First-principles data

Within PET-OMat-S+D3(BJ) (machine-learned potential), WGaScO6 (P-31c) is found to have a volume of 11.4 Å³/atom.
Ruddlesden–Popper Sr3V2O7 (I4/mmm) (at 4.5 GPa) was studied in r²SCAN, where its lattice constant a equals 3.813 Å, its lattice constant c equals 19.99 Å, its density equals 5.447 g/cm³, its mean distance to the nearest neighbour equals 2.070 Å, its shortest distance from Sr to its first shell of neighbours equals 2.453 Å and its longest distance from Sr to its first shell of neighbours equals 2.701 Å. Experiment gives Sr3V2O7 (tetragonal, I4/mmm) at ambient pressure a = 3.839, c = 20.25 Å (polycrystal, powder X-ray diffraction).
cubic perovskite strontium nickelate was studied in r²SCAN, where its volume equals 11.0 Å³/atom.
Within r²SCAN, ullmannite-type BiIrSe is found to have a hole mass (harmonic mean over directions) of 0.358 m_e.
Ge6Se5Te (C2/m) (under 2 GPa) was studied in BEEF-vdW, where its volume equals 23.7 Å³/atom.
Within GGA-PBEsol, CuPt4Ni3 (P4/mmm) is found to have a density of states within about 0.2 eV of the Fermi level of 1.353 states/eV per atom, a spin polarisation near the Fermi level of -42.28 %, a shear modulus (Hill average) of 96.14 GPa, a Young's modulus (Hill average) of 255.1 GPa, an elastic constant C11 of 399.2 GPa and an elastic constant C12 of 158.3 GPa.
Within HSE06, HgK2SiTe4 (I-42m) (uniaxial strain ∥ [001]: +1.5%, transverse dimensions constant) is found to have a mean distance to the nearest neighbour of 2.851 Å, a shortest distance from K to its first shell of neighbours of 3.613 Å and a longest distance from K to its first shell of neighbours of 3.871 Å.
SnGe3Se2Te2 (R3m) (uniaxial strain ∥ [1-100]: -2.25%, transverse dimensions constant) was studied in r2SCAN+rVV10, where its calculated smallest direct gap equals 0.494 eV.
NdTe3 (Cmcm) was studied in rev-vdW-DF2, where its volume equals 30.9 Å³/atom. Experiment gives NdTe3 (Ama2) a volume of 30.64 Å³/atom (diffraction).
Within LDA, CrPd8 (I4/mmm) (no spin) is found to have a calculated band gap of 0.00 eV.
Within PET-OMat-S (machine-learned potential), Ir3YSi2 (P6/mmm) is found to have a lowest optical phonon at the zone centre (negative if imaginary) of 52.72 cm⁻¹.
Pt2CoCr (P4/mmm) was studied in HSE12s (remark: doubtful: the cell isn't fully relaxed), where its calculated band gap equals 0.00 eV.
NiCuCl6 (R-3) was studied in GGA-PBEsol, where its volume equals 19.1 Å³/atom.
Within r²SCAN, SnCd5SeTe5 (Pm) (on the lattice of SnGe5SeTe5) is found to have a density of states within about 0.4 eV of the Fermi level of 0.190 states/eV per atom.
Ni3Co3Ge2Si2 (Cm) was studied in GGA-PBEsol, where its formation energy equals -0.35 eV/atom.
Within r²SCAN, InV5C2 (Immm) (keeping the V5AlC2 lattice) is found to have a mean distance to the nearest neighbour of 2.152 Å and a mean distance from the In site to its 12 nearest neighbours of 2.766 Å.
Within GGA-PBEsol, VRh (Pmma) is found to have a formation energy of -0.37 eV/atom.
Fe3VTa2 (R-3m) was studied in GGA-PBEsol, where its lowest optical phonon at the zone centre (negative if imaginary) equals 128.1 cm⁻¹.
Within PBEsol+D3, AsOF (Cc) (biaxial ε∥ = +2%, (100) plane) is found to have a hole mass (harmonic mean over directions) of 1.661 m_e.
Within LAK, SnNi2Sb (P-6m2) (+2.25% equibiaxial strain in (11-20), other strain components zero) is found to have a density of states within about 0.2 eV of the Fermi level of 0.542 states/eV per atom, a mean Fermi velocity of 6.052 10⁵ m/s, an energy relative to the unstrained cell of 13.82 meV/atom and a mean in-plane stress, positive in tension of 4.882 GPa.
Within TPSS, Fe4CoRh (F-43m) is found to have a density of states within about 0.2 eV of the Fermi level of 1.391 states/eV per atom, a spin polarisation near the Fermi level of -32.81 % and a largest spin moment on one atom of 2.240 μB.
Sn2ZnNiU2 (P-6m2) (biaxial ε∥ = +2%, (0001) plane) was studied in r²SCAN, where its density of states within about 0.2 eV of the Fermi level equals 0.797 states/eV per atom, its spin polarisation near the Fermi level equals 40.33 %, its largest spin moment on one atom equals 2.913 μB, its energy relative to the unstrained cell equals 7.628 meV/atom and its mean in-plane stress, positive in tension equals 3.198 GPa.
Ag3Ti3Hf3Hg2Mg (Cmm2) (uniaxial strain ∥ [010]: +1%, transverse dimensions constant) was studied in HSE06, where its calculated band gap equals 0.00 eV.
Within MACE-MPA-0 (machine-learned potential), Zr2SnSrO6 (R3) is found to have a volume of 16.2 Å³/atom.